Computed values

When Ni5GaAs (P4/mmm) is calculated with DFT (r2SCAN), the volume is 11.9 Å³ per atom.
We ran rev-vdW-DF2 on Ti2ZrSe5Te (P3m1) and found that its volume is 23.5 Å³ per atom.
When InGaAlTe3 (Cm) ((001) plane strained biaxially by +1.6%) is calculated with PET-MAD-S 1.6+D3(BJ) (machine-learned potential), the volume is 33.2 Å³ per atom.
When Zr2PtNiSi4 (Cmc21) ((001) plane strained biaxially by +2.25%) is calculated with DFT (r2SCAN), the volume is 16.2 Å³ per atom.
We ran sX-LDA on osmium(VIII) oxide (OsO4) (I-42m) and found that its volume is 14.5 Å³ per atom. As measured, OsO4 (C2) has a volume of 16.43 Å³/atom (diffraction).
When body-centered tetragonal indium is calculated with PET-OMat-S (machine-learned potential), the volume is 27.4 Å³ per atom. When In (I4/mmm) is measured, the volume is 26.14 Å³/atom (diffraction).
When C2H5F6N2Sb (P21/c) is calculated with r²SCAN+D4, the volume is 10.9 Å³ per atom. In the lab, C2H5F6N2Sb (P21/c) shows a volume of 11.39 Å³/atom (143 K, diffraction).
We ran DFT (r2SCAN) on LuZrN2 (P4/mmm) and found that its volume is 12.6 Å³ per atom.
When MgCd2Sn2Se5 (R-3m) is calculated with DFT-PBEsol, the volume is 23.5 Å³ per atom.
When IrCoRhAl4 (Amm2) ((001) plane strained biaxially by -2%) is calculated with DFT-PBEsol, the volume is 13.7 Å³ per atom.
We ran DFT-PBEsol on ordered In0.125Ga0.625Al0.25As (C2) (under 3 GPa) and found that its volume is 22.4 Å³ per atom.
We ran DFT-PBEsol on CeFe2Zn3 (P6/mmm) (remark: doubtful) and found that its volume is 15.2 Å³ per atom.
When ScHfIrCo (F-43m) ((110) plane strained biaxially by -1%) is calculated with DFT (LDA), the volume is 15.3 Å³ per atom.
When tetrafluorobenzene (C6H2F4) (P21/c) (under 2 GPa) is calculated with PET-OMat-S+D3(BJ) (machine-learned potential), the volume is 10.2 Å³ per atom. When C6H2F4 (P21/c) at ambient pressure is measured, the volume is 11.81 Å³/atom (173 K, diffraction).
When spinel cadmium aluminate (Fd-3m) (under 4 GPa) is calculated with hybrid DFT (HSE06), the volume is 10.3 Å³ per atom.
When ordered Cu2GeTe0.5S0.5Se2 (Cm) ((010) plane strained biaxially by -3%) is calculated with DFT (r2SCAN), the volume is 21.1 Å³ per atom.
We ran DFT-PBEsol on ordered ZnSnAs0.5PSb0.5 (P1) and found that its volume is 24.9 Å³ per atom.
When AgInMnTe2 (I-4m2) is calculated with DFT-PBEsol, the volume is 26.1 Å³ per atom.
We ran DFT-PBEsol on Au2GaPb2 (Cmc21) (-2.25% uniaxial strain along [100]) and found that its volume is 24.9 Å³ per atom.
When SnGe (C2/m) (-1.6% biaxial strain in the (001) plane) is calculated with DFT (r2SCAN), the volume is 28.1 Å³ per atom.
When MgPt2Al (P4/mmm) (under uniaxial strain of -0.5% in the [001] direction) is calculated with DFT-PBEsol, the volume is 14.8 Å³ per atom.
We ran hybrid DFT (HSE06) on Li3CuBr6 (R3) and found that its volume is 23.3 Å³ per atom.
We ran r²SCAN+D3(BJ) on NiS2 (R-3m) (remark: doubtful: it relaxed to a cell whose proportions differ from the given one's by over 8%) and found that its volume is 18.3 Å³ per atom. Measurements on NiS2 (Pa-3) find a volume of 15.24 Å³/atom (135 K, diffraction).
We ran PET-OMat-S (machine-learned potential) on Zr2Ta2NbFe (C2/m) and found that its volume is 18.8 Å³ per atom.